Formula  Space group  Case  Functional  Remark  Volume [Å³/atom]  observed
intermetallic Pd3In2Sn3  R-3m  at 5 GPa  DFT (PBEsol)  -  19.0  -
MgPb4SSe4  I4/m  +1% biaxial strain in the (001) plane  PET-OMAD-S (machine-learned potential)  -  26.9  -
Xe  P63/mmc  at 2 GPa  HSE06+D3  -  49.0  -
ordered Al2Sn0.5Si0.5S  I-4  -  DFT (PBEsol)  -  23.0  -
strontium lead telluride Sr4PbTe5  I4/mmm  -  SevenNet-l3i5 (machine-learned potential)  -  37.7  -
AuGaSnSe4  I-4  -  hybrid DFT (HSE06)  -  26.9  -
ThCr2Ge2  I4/mmm  at 5 GPa  MACE-MPA-0 (machine-learned potential)  -  17.6  -
Mn2Rh3Ge  P-3m1  at 6 GPa  rVV10  -  13.9  -
intermetallic MnPd3  P63/mmc  -  r2SCAN+rVV10  -  14.7  MnPd3 (I4/mmm): volume 14.83 Å³/atom (diffraction)
nickel platinum telluride NiPt3Te4  Fmmm  +3% biaxial strain parallel to (001)  DFT (r2SCAN)  -  26.7  -
IrMn7  Fm-3m  -  DFT (r2SCAN)  doubtful  15.1  -
Pb3STeSe  C2/m  -  hybrid DFT (HSE06)  -  30.1  -
yttrium scandium germanide YSc2Ge4  Immm  -  PET-OMat-S (machine-learned potential)  -  20.3  -
TiAsSe4  P2/m  -  r2SCAN+D3(BJ)  -  22.7  -
platinum vanadium telluride PtV2Te6  C2/m  -  r2SCAN+D3(BJ)  -  24.7  -
SrMnSb2  P4/nmm  -  DFT (r2SCAN)  -  28.4  -
NaBe4As3  P4/mmm  -  hybrid DFT (HSE06)  -  16.3  -
yttrium scandium indium nitride YSc3In2N6  Amm2  -  DFT (PBEsol)  -  12.2  -
SbAs3S4Te2  Cm  -  PET-MAD-S 1.6 (machine-learned potential)  -  31.8  -
Sr5N2Se2  C2/m  -  DFT (r2SCAN)  -  26.6  -
titanium platinum nickel germanide TiPtNi2Ge2  P4mm  -  PET-OMat-S (machine-learned potential)  -  14.1  -
ordered In0.25Al0.75As0.25Sb0.75  Amm2  -  r2SCAN+D3(BJ)  -  28.7  -
intermetallic NiCu6Al7  P2/m  -  hybrid DFT (HSE06)  -  13.0  -
Na3ScF6  Fm-3m  -  PET-MAD-S 1.6 (machine-learned potential)  -  14.2  Na3ScF6 (P21/c): volume 13.20 Å³/atom (diffraction)
uranium rhodium silicide URh2Si2  I4/mmm  -  hybrid DFT (HSE06)  -  16.2  volume 16.10 Å³/atom (diffraction)
BaCuSF  P4/nmm  -  r2SCAN+D3(BJ)  -  18.6  -
ReB2  P63/mmc  -  MS-PBEl  -  8.9  -
ordered Na0.25Li0.75AuBr2  R-3m  +2.4% biaxial strain parallel to (0001)  vdW-DF2  -  31.6  -
AgInS2O8  C2/m  -  DFT (PBEsol)  -  13.7  -
cubic Mn3B7O13Br boracite  -  parallel (FM) spin order  DFT (LDA)  -  9.2  Mn3B7O13Br (Pca21): volume 9.70 Å³/atom (diffraction)
Mg2ZnHgSe4  Cm  -  DFT (PBEsol)  -  25.8  -
intermetallic IrPb  Cmcm  -  DFT (LDA)  -  20.2  IrPb (P63/mmc): volume 19.21 Å³/atom (diffraction)